| Compound | Space group | System | Theory | Remark | Result | experiment |
|---|---|---|---|---|---|---|
| Gd6As2PSb3 | C2/m | - | GGA-PBEsol | - | bulk modulus 70 GPa | - |
| NiAs-type ScTe | - | -1% biaxial strain parallel to (11-20) | GGA-PBEsol | - | mean atomic volume 24.3 Å^3/atom | - |
| Ba2CN2Cl2 | C2/m, no. 12 | - | N12 | doubtful | hole conductivity effective mass (directional harmonic mean) 5.974 m₀ | - |
| ordered La3As1.5P0.5 | Cm, no. 8 | +0.5% [100] uniaxial strain | r²SCAN | - | electronic DOS in a window of about ±0.2 eV centered on the Fermi energy 0.738 states/eV per atom | - |
| IrTeCl | P3m1, no. 156 | - | rev-vdW-DF2 | - | bulk modulus 39 GPa | - |
| SC16 GaAs | - | +0.75% biaxial strain parallel to (111) | PBEsol+D3(BJ) | - | ΔE vs. the undeformed cell 1.018 meV/atom; average in-plane stress (tensile positive) 1.098 GPa | - |
| Ag2SiS2Te | Imm2, no. 44 | - | HSE | - | calculated direct band gap 1.688 eV; hole conductivity effective mass (directional harmonic mean) 0.357 m₀ | - |
| rutile GeO2 | - | - | DFT-LDA | - | softest optical mode frequency at q = 0 (negative if unstable) 150.4 cm^-1; ⟨ε_∞⟩ 4.318; static refractive index n(0) averaged over directions 2.078; signed birefringence (n_ε − n_ω) 0.077 | electronic permittivity = 4.1 (in the basal plane), refractive index = 2.05 (tetragonal, rutile); GeO2 (hexagonal, P3121): size of the birefringence = 0.04 |
| ZrTi2TaN4 | P2/m, no. 10 | - | optB88-vdW | - | electronic DOS in a window of about ±0.2 eV centered on the Fermi energy 0.434 states/eV per atom | - |
| ordered LaAl0.25Ga0.75 | Cm, no. 8 | -2% biaxial strain parallel to (001) | HSE | - | electronic DOS in a window of about ±0.2 eV centered on the Fermi energy 0.656 states/eV per atom; ΔE vs. the undeformed cell 6.786 meV/atom; average in-plane stress (tensile positive) -1.758 GPa | - |
| SnCdTe2 | P3m1 | +3% biaxial strain in the (0001) plane, other dimensions held | DFT-LDA | - | ΔE vs. the undeformed cell 13.42 meV/atom; average in-plane stress (tensile positive) 2.052 GPa | - |
| Y2BiO2 | I4/mmm, no. 139 | +3% [100] uniaxial strain | r²SCAN | doubtful: the k-mesh, or the interpolation on it, may be too coarse | mean atomic volume 20.4 Å^3/atom | - |